Simulation summary

Formula & Symmetry & Case & Theory & Remark & Cell volume per atom [Å3/atom] & experimental value \\
\hline
hexagonal HfCdRb2Te4 & P-6m2 & - & PET-OMat-S (machine-learned potential) & - & 42.7 & - \\
rhombohedral SrSiAs & R3 & - & PET-OMAD-S (machine-learned potential) & - & 25.0 & - \\
Zr2PbO3 & P-6m2 & at 6 GPa & PET-OMat-S (machine-learned potential) & - & 14.0 & - \\
trigonal GaInCu2O4 & P-3m1 & (10-10) biaxial strain, ε = -1% & GGA-PBE & - & 12.7 & - \\
Si2GeSn & R3m & - & SevenNet-l3i5 (machine-learned potential) & - & 24.6 & - \\
orthorhombic TiZrSi2 & Pmn21 & (001) biaxial strain, ε = +0.5% & GGA-PBEsol & - & 16.0 & - \\
SrAl2ZrO6 & I-42m & - & r²SCAN & - & 10.1 & - \\
wurtzite CdTe & - & - & LAK & - & 37.6 & CdTe (F-43m): volume 34.01 Å³/atom (diffraction) \\
tetragonal PtBaSi3 & I4mm & -1.5% strain applied along the [001] axis & RPBE & - & 20.3 & - \\
rhombohedral Al5Ga2P2As5 & R3m & -4.5% strain applied along the [1-100] axis & GFN1-xTB (tight binding) & - & 21.7 & - \\
orthorhombic BGaAlP3 & Imm2 & - & GGA-PBE & - & 17.6 & - \\
cubic WNiSrBaO6 & F-43m & - & GGA-PBEsol & - & 12.5 & - \\
CuPt-ordered Ga2SbAs & - & - & GGA-PBE & - & 26.9 & - \\
AsTaO4 & Cmmm & - & LDA & - & 11.9 & - \\
antifluorite K2Se & Fm-3m & - & r2SCAN+D3(BJ) & - & 36.8 & volume 37.69 Å³/atom (diffraction) \\
CrMoO6 & P4/n & - & PET-MAD-S 1.6 (machine-learned potential) & - & 13.3 & - \\
orthorhombic Mn3CaSr2O9 & Fmm2 & - & PBE+U & - & 11.4 & - \\
monoclinic Al4Ni & C2/m & 10 GPa & GGA-PBE & - & 13.5 & - \\
orthorhombic InPO4 & Cmmm & - & GGA-PBE & - & 10.3 & InPO4 (Cmcm): volume 11.75 Å³/atom (diffraction) \\
tetragonal ErCsSe4 & P4/nbm & +1.6% strain applied along the [001] axis & SevenNet-l3i5 (machine-learned potential) & not the ground state & 30.5 & - \\
hcp Ti & - & - & SevenNet-l3i5 (machine-learned potential) & - & 17.4 & volume 17.66 Å³/atom (diffraction) \\
Ge6SSe2Te3 & C2/m & - & PET-OMAD-S (machine-learned potential) & - & 23.1 & - \\
cubic Laves phase PbAu2 & - & (001) biaxial strain, ε = +0.8% & GGA-PBEsol & doubtful: the k-mesh, or the interpolation on it, may be too coarse & 21.0 & unstrained PbAu2 (Fd-3m): volume 20.75 Å³/atom (diffraction) \\
tetragonal CoCs3Br5 & I4/mcm & - & GGA-PBE & - & 41.6 & volume 37.39 Å³/atom (diffraction) \\